Crystal & Space group & System & Functional & Remark & Result & measured \\
\hline
cubic perovskite YAlO3 & Pm-3m & at 2.5 GPa & SevenNet-l3i5 (machine-learned potential) & without LO-TO splitting & highest-frequency Γ mode without LO–TO splitting 743 cm^-1 & - \\
rhombohedral BaTiO3 & R3m & +3% uniaxial strain along [0001], other dimensions held & GGA-PBEsol & - & average electron effective mass 1.29 mₑ & unstrained BaTiO3 (P4mm): electron mass 6.5 m_e \\
Mn2SeSO8 & Amm2 & +1% biaxial strain in the (001) plane & r²SCAN & - & magnetic moment 0.83 Bohr magnetons per atom & - \\
CoAgSi2 & Pmn21 & - & GGA-PBEsol & - & heat of formation -0.05 eV per atom & - \\
InN & F-43m & -3% biaxial strain in the (001) plane & GFN1-xTB (tight binding) & - & average volume per atom 16.9 Å3/atom & unstrained InN (P63mc): volume 15.39 Å³/atom (diffraction) \\
KSbS2 & C2/c & - & r²SCAN & - & average electron effective mass 0.49 mₑ & - \\
PtPdSe$_2$S$_2$ & - & freestanding sheet, uniaxial strain of +2.25% parallel to the shortest primitive vector, no Poisson relaxation & GGA-PBEsol & - & ionization potential (IP) 5.36 eV & - \\
CuCoTi$_2$ & P4mm & - & AM05 & - & average volume per atom 13.3 Å3/atom & - \\